Simulation summary

crystal & symmetry & case & functional & remark & result & observed \\
\hline
Bi₄Sb₃Te & Pm & - & G0W0 from r²SCAN & - & G0W0 quasiparticle lifetime of electrons 2 eV above the Fermi level 8.7 fs; electron IMFP at 2 eV (G0W0) 10.2 nm; electron IMFP at 5 eV (G0W0) 2.0 nm; G0W0 hole lifetime at 2 eV 14.7 fs; G0W0 hole inelastic mean free path at 2 eV 13.9 nm & - \\
TaZnAl & Amm2 & - & r2SCAN & - & E_form -0.32 eV per atom & - \\
GaThSbO₆ & P312 & (101̄1) face & r2SCAN & may be polar & surface formation energy 1.29 J/m^2 & - \\
Sc₅Ga₂O₂ & Imma & (010) face & r2SCAN & - & E_vac − EF 3.12 eV & - \\
Zr₃O & P6₃22 & - & r²SCAN, for the best-conducting or the mean polarisation & above a zero of ε1 at 0.74 eV that is too damped to count & ħω_p of the lowest plasmon (most conductive polarisation or polarisation average) 8.87 eV & - \\
LiMn3O6 & Cm & (101) surface & r2SCAN & may be polar & surface formation energy 0.94 J/m^2 & - \\
Zr₃AsTe₃ & P2₁/m & - & r²SCAN+rVV10, with independent particles & - & extinction coefficient k of the film at 193 nm 2.13; film refractive index at 193 nm 1.66; layer thickness d (OD = 3, λ = 193 nm) 51 nm & - \\
Ba₂NiRuO₆ & P6₃/mmc & - & r²SCAN, with independent particles & - & extinction coefficient k of the film at 193 nm 0.71; film refractive index at 193 nm 1.72; layer thickness d (OD = 3, λ = 193 nm) 149 nm & - \\
GdNi2 & Fd-3m & - & r2SCAN & - & largest atomic magnetic moment 7.13 μ_B; saturation magnetisation μ_0M_s 1.80 T; abs(P(EF)) 19 %; energy of the lowest non-ferromagnetic order relative to the ferromagnetic state 8 meV per magnetic atom & saturation magnetisation 1.696 T (MgCu2 type, 0 K) \\
InGeSe & R3̄m & - & r²SCAN+rVV10 & - & calculated direct gap Eg^dir 0.39 eV & - \\
Sc3As2Te & C2/m & - & r2SCAN & - & magnetization M 0.00 μB per atom & - \\
BiP₅ & P2₁/m & - & r2SCAN & - & E_form 0.04 eV per atom & - \\
HfZrN₂ & P6₃/mmc & - & r2SCAN & - & average volume per atom 11.9 A^3/atom & - \\
Rb2HfTe3O12 & R-3m & - & r2SCAN & - & average volume per atom 15.1 A^3/atom & - \\
BeSiP₂ & I4̄2d & (211) face & r²SCAN+rVV10 & - & surface formation energy 1.44 J/m^2 & - \\
Tb7RhBr12 & R-3 & - & HSE06 & - & E_form -1.83 eV per atom & - \\
CuCdGaS₃ & Cc & (221̄) face & r²SCAN+rVV10 & - & surface formation energy 0.72 J/m^2 & - \\
Fe₃CoAl₄ & I4/mmm & - & r2SCAN & - & calculated bandgap 0.00 eV & - \\
MgGa₂SiN₄ & I4̄2m & - & HSE06 & - & calculated direct gap Eg^dir 4.38 eV; calculated band-gap energy (incl. SOC) 4.20 eV; crystal density 4.71 g/cm3; E_hull (compound itself excluded from the hull) 30 meV atom⁻¹ & - \\
NaAlP₂S₆ & Fdd2 & - & r2SCAN & - & G-modulus 13 GPa; elastic modulus 34 GPa & - \\
ZrFe₄Al & F4̄3m & - & r2SCAN & - & magnetization M 1.25 μB per atom & - \\
Sc₃InS₆ & C2/c & temperature: 900, bands: hse06, doping: 19 & Boltzmann transport at a constant relaxation time (r²SCAN's bands fitted to HSE06's, with spin-orbit coupling) & - & CRTA Seebeck coefficient α at 900 K for 10¹⁹ cm⁻³ electron doping -502 μV/K; electron inertial (conductivity) effective mass at 900 K for n = 10¹⁹ cm⁻³ 0.97 m_e; complexity factor at 900 K under 10¹⁹ cm⁻³ electron doping 2.2; power factor S²σ at optimal electron doping at 900 K for a relaxation time of 10 fs 40.3 μW/(cm K²); maximum n-type power factor along the best axis at 900 K (τ = 10 fs) 72.1 μW/(cm K²); n-type PF_best/PF_worst at 900 K and the optimal doping for the best axis 5.8 & - \\
CuGaSeS & I212121 & - & AMSET without the carriers' screening of phonons (r²SCAN's bands fitted to HSE06's, with spin-orbit coupling) & - & electron mobility at room temperature (AMSET) 710 cm2/V·s; AMSET power factor at room temperature and optimal electron doping 4.9 μW/(cm K²); Seebeck coefficient calculated with AMSET at room temperature and an electron concentration of 10¹⁹ cm⁻³ -104 μV/K; zT_max (n-type, 300 K, assumed κ_lat) 0.13; μe (AMSET, 300 K, second-best axis) 707 cm2/V·s; intrinsic electron–polar-phonon scattering rate at room temperature 14.1 per ps & - \\
Hf₃Rh₄Si₄ & Immm & - & r2SCAN & - & crystal density 10.43 g/cm3; E_hull (compound itself excluded from the hull) 26 meV atom⁻¹; crystal binding energy relative to isolated atoms 6.47 eV per atom; electronic DOS g(EF) 0.45 per eV per atom & - \\
Ba₂V₃O₈(OH) & P2₁/m & - & r²SCAN+U & - & average volume per atom 13.7 A^3/atom & volume 13.62 Å³/atom (293 K, diffraction) \\
SrAg & Pnma & - & r2SCAN & - & magnetization M 0.00 μB per atom & - \\
Sb2TeSe5 & Cmcm & - & r²SCAN+D4 & - & average volume per atom 32.2 A^3/atom & - \\
BaSbO2Cl & Cmcm & - & HSE06 & - & calculated direct gap Eg^dir 4.04 eV & - \\
Sn₄As₃ & R3m & - & G0W0 from r²SCAN & - & G0W0 quasiparticle lifetime of electrons 2 eV above the Fermi level 13.7 fs; electron IMFP at 2 eV (G0W0) 9.9 nm; electron IMFP at 5 eV (G0W0) 1.43 nm; G0W0 hole lifetime at 2 eV 11.9 fs; G0W0 hole inelastic mean free path at 2 eV 7.4 nm & - \\
Ti₃C₂N & Immm & - & r2SCAN & - & ρ(300 K) 13.2 micro-ohm cm & - \\
Sc₅SbSe₄ & Immm & - & the Boltzmann equation for a metal (r²SCAN, scaled by Ziman's formula, with PBEsol's spin-orbit correction) & - & phonon-limited resistivity at 77 K from the Ziman formula (r2SCAN, including any spin-orbit correction) 10.96 micro-ohm cm & - \\
Ge₃AsP₂ & C2/m & - & r2SCAN & - & G-modulus 19 GPa; elastic modulus 46 GPa & - \\